Simulation summary

compound, symmetry, system, functional, remark, VBM depth below vacuum [eV], expt.
ordered Sn0.25Si0.75(10-10) surface, P-3m1, "7.0 Å film, hydrogen-capped", revTPSS, -, 4.45, -
NaLaTe2(10-10) surface, R-3m, 7.9 Å film, r2SCAN meta-GGA, -, 5.48, -
GeSb2Se4, R3m, "2D sheet, 1 layer", DFT-LDA, doubtful, 5.14, -
Sr2MgB2O6(100) surface, C2/m, 7.9 Å film, RPBE, -, 3.88, -
NaScSi2O6, C2/c, "(001) surface, 7.7 Å film", DFT-LDA, -, 5.84, -
cubic CsO4Cl, F-43m, "(001) surface, 16.2 Å film", DFT (PBE), -, 7.01, -
GaAs(110) surface, -, 10.0 Å film, HSE06@PBE, -, 5.28, ionisation energy 5.56 eV ((110) face)
CuInSSe(010) surface, Cc, 8.1 Å film, optB88-vdW, -, 5.22, -
ordered GeTe0.5Se0.5(11-20) surface, R3m, 4.0 Å film, DFT (PBE), -, 4.72, -
ordered Mo0.5W0.5Se2, -, 2D sheet, r2SCAN meta-GGA, -, 5.40, -
wurtzite SiC(10-10) surface, -, "10.7 Å film, hydrogen-capped", HSE06@PBE, -, 5.55, -
As2Se3, C2/m, "2D sheet, 2 layers", HSE06 hybrid DFT, -, 5.51, -
2H-WTe2, P63/mmc, "sheet, 2 layers", DFT-LDA, -, 4.84, -
HfO2(100) surface, Pca2_1, 10.4 Å film, DFT (PBE), -, 7.13, -
HfTe5, -, 2D sheet, HSE06 hybrid DFT, "doubtful: the k-points may have missed a band edge, or a crossing of bands", 4.54, -
cassiterite (SnO2), -, "(001)-oriented surface, 6.4 Å film", HSE06@PBE, -, 8.35, SnO2 (P42/mnm): ionisation energy 7.9 eV